Computed values

Compound & Space group & System & experimental value & Functional & Remark & Calculated band gap [eV] \\
\hline
AgSnBi & I4mm & - & - & HSE06 & - & 0.00 \\
Pb5HgSe6 & C2/m & (001) biaxial strain, ε = +1.5% & - & B3PW91 & - & 1.03 \\
FeF3 & Pm-3m & moments aligned ↑↑↓↓ & - & HSE06 & doubtful & 3.75 \\
C18H10Cl2O2S2 & P-1 & at 1 GPa & C18H10Cl2O2S2 (P-1) at ambient pressure: optical gap 2.08 eV (295 K, optical spectroscopy) & HSE06+D3 & - & 1.99 \\
Mg4PtRh & Cmmm & - & - & HSE12s & - & 0.00 \\
C8H14O4 & P1 & at a pressure of 0.5 GPa & - & MN12-SX & - & 6.78 \\
MgHg2ZnTe4 & R3m & R3m configuration, 40% heteroatomic pairs & - & r2SCAN & - & 0.50 \\
B-Ta2O5 & C2/c & uniaxial strain ε = +2.25% along [100] & unstrained Ta2O5 (phase not stated): band gap 3.9 eV & CAM-B3LYP & - & 7.65 \\
Cu3AuSn6 & R-3m & -2% uniaxial strain along [0001] & - & HSE06 & - & 0.00 \\
rhombohedral Ba2BiTaO6 & - & - & Ba2BiTaO6 (R-3): band gap 3.2 eV (film, 40 nm, optical absorption) & revTPSS & - & 2.54 \\
CdGeO3 & R-3c & - & - & rSCAN & - & 1.75 \\
C14H24Sn2 & C2/m & - & - & r2SCAN+rVV10 & - & 4.74 \\